DFT results

r²SCAN+U+rVV10 run on LiMnCl4 (lithium manganese chloride) (#2) finished: conduction-band mass along the layers = 2.5 m_e, electron density-of-states effective mass = 5.2 m_e, electron effective density of states (Nc) at room temperature = 3e+20 per cm³, gap to the next-higher conduction band in the same spin channel = 2.44 eV, valence-band hole effective mass = 3.6 m_e, in-plane hole mass = 3.6 m_e
r²SCAN+rVV10 run on Al2Si2O5(OH)4 (#9) finished: conduction-band mass along the layers = 0.50 m_e, electron density-of-states effective mass = 0.49 m_e, electron effective density of states (Nc) at room temperature = 8.5e+18 per cm³, splitting between the lowest and second-lowest conduction bands = 0.62 eV, valence-band hole effective mass = 6.0 m_e, in-plane hole mass = 4.0 m_e
r²SCAN+rVV10 run on Na2IrH7 (sodium iridium hydride) (#15) finished: conduction-band mass along the layers = 0.73 m_e, electron density-of-states effective mass = 0.95 m_e, electron effective density of states (Nc) at room temperature = 2.3e+19 per cm³, splitting between the lowest and second-lowest conduction bands = 0.78 eV, valence-band hole effective mass = 1.9 m_e, in-plane hole mass = 1.7 m_e
r²SCAN+rVV10 run on C7H6NNaO3S2 (#19) finished: conduction-band mass along the layers = 4.5 m_e, electron density-of-states effective mass = 5.8 m_e, electron effective density of states (Nc) at room temperature = 3.5e+20 per cm³, splitting between the lowest and second-lowest conduction bands = 0.00 eV, valence-band hole effective mass = 16 m_e, in-plane hole mass = 11 m_e
r²SCAN+rVV10 run on ZnMoTeO6 (#18) finished: conduction-band mass along the layers = 1.2 m_e, electron density-of-states effective mass = 3.3 m_e, electron effective density of states (Nc) at room temperature = 1.5e+20 per cm³, splitting between the lowest and second-lowest conduction bands = 0.00 eV, valence-band hole effective mass = 4.3 m_e, in-plane hole mass = 5.7 m_e
r²SCAN+rVV10 run on NH4CuPO4·H2O (Pmn21) finished: conduction-band mass along the layers = 3.1 m_e, electron density-of-states effective mass = 6.1 m_e, electron effective density of states (Nc) at room temperature = 3.8e+20 per cm³, gap to the next-higher conduction band in the same spin channel = 0.00 eV, energy offset to the CBM of the other spin channel = 3.05 eV, valence-band hole effective mass = 2.0 m_e
r²SCAN+rVV10 run on Zn2Br3Cl (#25) finished: conduction-band mass along the layers = 0.31 m_e, electron density-of-states effective mass = 0.32 m_e, electron effective density of states (Nc) at room temperature = 4.5e+18 per cm³, splitting between the lowest and second-lowest conduction bands = 1.21 eV, valence-band hole effective mass = 1.6 m_e, in-plane hole mass = 1.1 m_e
r²SCAN+rVV10 run on C14H14CdN6O3S2 (#15) finished: conduction-band mass along the layers = 6.1 m_e, electron density-of-states effective mass = 7.0 m_e, electron effective density of states (Nc) at room temperature = 4.6e+20 per cm³, splitting between the lowest and second-lowest conduction bands = 0.00 eV, valence-band hole effective mass = 17 m_e, in-plane hole mass = 12 m_e
r²SCAN+rVV10 run on ZrSeSI2 (#2) finished: conduction-band mass along the layers = 5.8 m_e, electron density-of-states effective mass = 7.0 m_e, electron effective density of states (Nc) at room temperature = 4.6e+20 per cm³, splitting between the lowest and second-lowest conduction bands = 0.72 eV, valence-band hole effective mass = 1.2 m_e, in-plane hole mass = 1.6 m_e
r²SCAN+rVV10 run on Bi2O2Se (bismuth oxyselenide) (#15) finished: conduction-band mass along the layers = 0.30 m_e, electron density-of-states effective mass = 0.53 m_e, electron effective density of states (Nc) at room temperature = 9.6e+18 per cm³, splitting between the lowest and second-lowest conduction bands = 1.06 eV, valence-band hole effective mass = 1.2 m_e, in-plane hole mass = 1.1 m_e [measured: Bi2O2Se (I4/mmm): hole mass = 2.41 m_e (single crystal, longitudinal, ARPES)]
r²SCAN+rVV10 run on TlSnBr2F (#11) finished: conduction-band mass along the layers = 0.38 m_e, electron density-of-states effective mass = 0.73 m_e, electron effective density of states (Nc) at room temperature = 1.6e+19 per cm³, splitting between the lowest and second-lowest conduction bands = 0.00 eV, valence-band hole effective mass = 1.0 m_e, in-plane hole mass = 0.74 m_e
r²SCAN+rVV10 run on Pb2TcBr8 (lead technetium bromide) (#12) finished: conduction-band mass along the layers = 11 m_e, electron density-of-states effective mass = 7.3 m_e, electron effective density of states (Nc) at room temperature = 4.9e+20 per cm³, gap to the next-higher conduction band in the same spin channel = 0.00 eV, valence-band hole effective mass = 2.4 m_e, in-plane hole mass = 1.7 m_e
r²SCAN+U+rVV10 run on Ni2MnBr6 (C2/m) finished: conduction-band mass along the layers = 3.4 m_e, electron density-of-states effective mass = 9.1 m_e, electron effective density of states (Nc) at room temperature = 6.9e+20 per cm³, gap to the next-higher conduction band in the same spin channel = 0.00 eV, valence-band hole effective mass = 1.6 m_e, in-plane hole mass = 1.0 m_e
r²SCAN+rVV10 run on Sn2Se3S (#31) finished: conduction-band mass along the layers = 0.32 m_e, electron density-of-states effective mass = 0.73 m_e, electron effective density of states (Nc) at room temperature = 1.6e+19 per cm³, splitting between the lowest and second-lowest conduction bands = 0.00 eV, valence-band hole effective mass = 1.2 m_e, in-plane hole mass = 0.98 m_e
r²SCAN+rVV10 run on GaSb3Se6 (#36) finished: conduction-band mass along the layers = 0.72 m_e, electron density-of-states effective mass = 1.5 m_e, electron effective density of states (Nc) at room temperature = 4.4e+19 per cm³, splitting between the lowest and second-lowest conduction bands = 0.18 eV, valence-band hole effective mass = 1.1 m_e, in-plane hole mass = 0.86 m_e
r²SCAN+rVV10 run on RbTl2F3 (rubidium thallium fluoride) (#26) finished: conduction-band mass along the layers = 0.38 m_e, electron density-of-states effective mass = 0.62 m_e, electron effective density of states (Nc) at room temperature = 1.2e+19 per cm³, splitting between the lowest and second-lowest conduction bands = 1.42 eV, valence-band hole effective mass = 1.9 m_e, in-plane hole mass = 1.4 m_e
r²SCAN+rVV10 run on GeO (germanium monoxide) (#57) finished: conduction-band mass along the layers = 0.45 m_e, electron density-of-states effective mass = 1.3 m_e, electron effective density of states (Nc) at room temperature = 3.8e+19 per cm³, splitting between the lowest and second-lowest conduction bands = 0.00 eV, valence-band hole effective mass = 1.8 m_e, in-plane hole mass = 3.3 m_e
r²SCAN+rVV10 run on C5H5Ag2Cl2NS (#14) finished: conduction-band mass along the layers = 5.5 m_e, electron density-of-states effective mass = 5.3 m_e, electron effective density of states (Nc) at room temperature = 3.1e+20 per cm³, splitting between the lowest and second-lowest conduction bands = 0.00 eV, valence-band hole effective mass = 11 m_e, in-plane hole mass = 9.0 m_e
r²SCAN+rVV10 run on BaYbI4 (barium ytterbium iodide) (#10) finished: conduction-band mass along the layers = 0.49 m_e, electron density-of-states effective mass = 0.72 m_e, electron effective density of states (Nc) at room temperature = 1.5e+19 per cm³, splitting between the lowest and second-lowest conduction bands = 0.33 eV, E(VB) − E(VB−1) = 0.00 eV
r²SCAN+rVV10 run on HgNbI6 (mercury niobium iodide) (#12) finished: conduction-band mass along the layers = 1.4 m_e, electron density-of-states effective mass = 2.4 m_e, electron effective density of states (Nc) at room temperature = 9.2e+19 per cm³, gap to the next-higher conduction band in the same spin channel = 0.09 eV, valence-band hole effective mass = 0.92 m_e, in-plane hole mass = 0.67 m_e
r²SCAN+rVV10 run on GaHPo (#8) finished: conduction-band mass along the layers = 0.19 m_e, electron density-of-states effective mass = 0.62 m_e, electron effective density of states (Nc) at room temperature = 1.2e+19 per cm³, splitting between the lowest and second-lowest conduction bands = 0.59 eV, valence-band hole effective mass = 1.8 m_e, in-plane hole mass = 1.6 m_e
r²SCAN+U+rVV10 run on CaMnI4 (calcium manganese iodide) (#12) finished: conduction-band mass along the layers = 0.91 m_e, electron density-of-states effective mass = 3.8 m_e, electron effective density of states (Nc) at room temperature = 1.8e+20 per cm³, gap to the next-higher conduction band in the same spin channel = 0.20 eV, valence-band hole effective mass = 1.0 m_e, in-plane hole mass = 0.78 m_e
r²SCAN+rVV10 run on YScBr3 (yttrium scandium bromide) (#12) finished: conduction-band mass along the layers = 1.6 m_e, electron density-of-states effective mass = 3.2 m_e, electron effective density of states (Nc) at room temperature = 1.5e+20 per cm³, splitting between the lowest and second-lowest conduction bands = 0.08 eV, valence-band hole effective mass = 11 m_e, in-plane hole mass = 8.8 m_e
r²SCAN+rVV10 run on C8H6Br2Cu2N4 (#14) finished: conduction-band mass along the layers = 4.2 m_e, electron density-of-states effective mass = 6.5 m_e, electron effective density of states (Nc) at room temperature = 4.2e+20 per cm³, splitting between the lowest and second-lowest conduction bands = 0.00 eV, valence-band hole effective mass = 17 m_e, in-plane hole mass = 14 m_e
r²SCAN+rVV10 run on C24H18Cu2I2N4O3 (C2) finished: conduction-band mass along the layers = 5.2 m_e, electron density-of-states effective mass = 5.8 m_e, electron effective density of states (Nc) at room temperature = 3.5e+20 per cm³, splitting between the lowest and second-lowest conduction bands = 0.02 eV, valence-band hole effective mass = 1.5 m_e, in-plane hole mass = 1.0 m_e
r²SCAN+rVV10 run on C2H6CuISe (P21/c) finished: conduction-band mass along the layers = 1.5 m_e, electron density-of-states effective mass = 1.3 m_e, electron effective density of states (Nc) at room temperature = 3.5e+19 per cm³, splitting between the lowest and second-lowest conduction bands = 0.10 eV, valence-band hole effective mass = 3.0 m_e, in-plane hole mass = 3.0 m_e
r²SCAN+rVV10 run on OsSe2 (osmium diselenide) (#12) finished: conduction-band mass along the layers = 0.90 m_e, electron density-of-states effective mass = 1.9 m_e, electron effective density of states (Nc) at room temperature = 6.5e+19 per cm³, splitting between the lowest and second-lowest conduction bands = 0.11 eV, valence-band hole effective mass = 0.81 m_e, in-plane hole mass = 0.59 m_e
r²SCAN+rVV10 run on Cd(XeF2)(BF4)2 (#14) finished: conduction-band mass along the layers = 2.0 m_e, electron density-of-states effective mass = 4.2 m_e, electron effective density of states (Nc) at room temperature = 2.1e+20 per cm³, splitting between the lowest and second-lowest conduction bands = 0.10 eV, valence-band hole effective mass = 14 m_e, in-plane hole mass = 9.1 m_e
r²SCAN+U+rVV10 run on MgVCl4 (P2/m) finished: conduction-band mass along the layers = 4.8 m_e, electron density-of-states effective mass = 15 m_e, electron effective density of states (Nc) at room temperature = 1.4e+21 per cm³, gap to the next-higher conduction band in the same spin channel = 0.00 eV, valence-band hole effective mass = 16 m_e, in-plane hole mass = 12 m_e
r²SCAN+rVV10 run on Sm(NH2SO3)3·2H2O (P-1) finished: conduction-band mass along the layers = 0.88 m_e, electron density-of-states effective mass = 0.74 m_e, electron effective density of states (Nc) at room temperature = 1.6e+19 per cm³, splitting between the lowest and second-lowest conduction bands = 0.12 eV, valence-band hole effective mass = 19 m_e, in-plane hole mass = 29 m_e
r²SCAN+rVV10 run on C9H4Ag2N2O3 (C2/c) finished: conduction-band mass along the layers = 0.70 m_e, electron density-of-states effective mass = 1.8 m_e, electron effective density of states (Nc) at room temperature = 6.3e+19 per cm³, splitting between the lowest and second-lowest conduction bands = 0.59 eV, valence-band hole effective mass = 3.0 m_e, in-plane hole mass = 2.1 m_e
r²SCAN+rVV10 run on C14H14N2Na2O5 (#7) finished: conduction-band mass along the layers = 4.9 m_e, electron density-of-states effective mass = 4.7 m_e, electron effective density of states (Nc) at room temperature = 2.5e+20 per cm³, splitting between the lowest and second-lowest conduction bands = 0.03 eV, valence-band hole effective mass = 6.3 m_e, in-plane hole mass = 4.2 m_e